Computed values

Crystal  Space group  Case  experiment  Method  Remark  Result
YSc3InN5  I4mm  -  -  LDA  doubtful: the gap is so narrow that the bands may be crossed or inverted  calculated band gap 0.05 eV
NbO  -  (110)-oriented slab, thickness of about 8 Å, with substitution of the outermost Nb by Ru  -  PBE  -  density of states within about 0.2 eV of the Fermi level 0.703 states/eV per atom
TiVC2  R-3m  (10-10) surface, 5.2 Å film  -  r2SCAN  doubtful: it includes the strain energy of another functional's geometry  surface energy 3.89 J/m2
α-cristobalite O2Si  P4_12_12  -  O2Si (phase not stated): band gap = 9.0 eV (300 K)  PBEsol  -  calculated widest gap near the Fermi level 5.588 eV; calculated gap between filled and empty levels 5.588 eV
CdI2-type Se2Sn  -  two-dimensional crystal, 3 ML  -  HSE06  -  ionization energy 6.41 eV
MgO2Zn  P-6m2  neutral Zn on the Mg site (Zn_{Mg}), 32 atoms/cell  Mg0.5Zn0.5O (alloy): band gap = 4.5 eV (film, metastable solid solution)  PBEsol  -  calculated widest gap near the Fermi level 1.172 eV; calculated gap between filled and empty levels 1.172 eV
orthorhombic MgSiN2  Pna21  (100) surface, 10.6 Å film  MgSiN2 (Pna21): smallest direct gap = 6.35 eV (film, optical transmittance)  PBEsol+D3  -  calculated smallest direct gap 2.365 eV
AlGa3P3As  Amm2  -  -  GFN1-xTB (tight binding)  -  energy of mixing from Ga4P3As and Al4P3As in the Amm2 structure -31.80 meV/atom
S2SeTeZn4  Pm  neutral vacant Zn site (Va_{Zn}) (site 2 of 4), 32 atoms/cell  -  LDA  -  net spin moment of the cell 0.002 μB; largest spin moment on one atom 0.001 μB
CoNiSi4  P4/mmm  neutral Si-on-Ni antisite, 24-atom cell  -  LDA  -  density of states within about 0.4 eV of the Fermi level 0.264 states/eV per atom
AsGe2P  Cm  two-dimensional crystal, number of layers: 1  -  PBE+D3(BJ)  doubtful  electron affinity 3.79 eV
C6Ge2Pb3Si  P31m  neutral vacant Pb site (Va_{Pb}), pure-element reservoirs, 36-atom supercell  -  r2SCAN+rVV10  doubtful: it includes the strain energy of another functional's geometry  defect formation energy 4.23 eV